First-principles data

r2SCAN-L predicts that SrCaAu2Zn (Imm2) (+2% uniaxial strain along [001], other dimensions held) has a DOS near EF (about ±0.2 eV) of 0.456 states/eV per atom.
PBEsol gives CsCdTlF4 (I4mm, tetragonal) a lowest zone-center optical phonon frequency (negative if imaginary) of -60.09 1/cm, a mean clamped-ion dielectric constant of 2.934, a polarization-averaged long-wavelength refractive index of 1.713 and a signed birefringence (nε − nω) of 0.012.
optPBE-vdW gives AgAl5 (C2/m, monoclinic) an atomic volume of 16.9 Å^3/atom.
PET-OMat-S (machine-learned potential) gives Ga2AlAs3 (P3m1, trigonal) (biaxially strained by +1.2% in the (0001) plane) (remark: without LO-TO splitting) a maximum zone-center phonon frequency (no LO-TO splitting) of 357 1/cm.
PBEsol gives cristobalite-type PNO (I212121, orthorhombic) (biaxially strained by -1% in the (010) plane) (remark: without LO-TO splitting) a maximum zone-center phonon frequency (no LO-TO splitting) of 1248 1/cm.
PBEsol predicts that TlIn4I2Br3 (Imm2) (remark: doubtful) has a mean clamped-ion dielectric constant of 7.609 and a polarization-averaged long-wavelength refractive index of 2.759.
PBEsol gives antifluorite potassium sulfide (+1% uniaxial strain parallel to [111]) a lowest zone-center optical phonon frequency (negative if imaginary) of 125.9 1/cm, a mean κ_lat (T = 300 K) of 3.557 W m-1 K-1, a 300 K lattice thermal conductivity (LTC) transverse to the c axis of 3.600 W m-1 K-1, a lattice thermal conductivity κL along c at 300 K of 3.470 W m-1 K-1 and an isotopically pure lattice thermal conductivity κ_pure at 300 K, averaged over x, y and z of 3.581 W m-1 K-1.
r2SCAN gives Cu2ZnGeS2Te2 (Fmm2, orthorhombic) (at 4 gigapascals) a lowest zone-center optical phonon frequency (negative if imaginary) of 50.68 1/cm.
PET-OMAD-S (machine-learned potential) gives ZrHf2CuN (P4/mmm) (remark: without LO-TO splitting) a maximum zone-center phonon frequency (no LO-TO splitting) of 632 1/cm.
r2SCAN predicts that MoNi2 (Cmcm, orthorhombic) has an enthalpy of formation of -0.05 eV per atom.
PET-MAD-S 1.6 (machine-learned potential) gives barium hexafluorozirconate (Fm-3m, cubic) an atomic volume of 24.7 Å^3/atom. When BaZrF6 (Cmme) is measured, the volume is 15.02 Å³/atom (293 K, diffraction).
AM05 predicts that ReRh3 (P63/mmc) has a DOS near EF (about ±0.2 eV) of 1.090 states/eV per atom.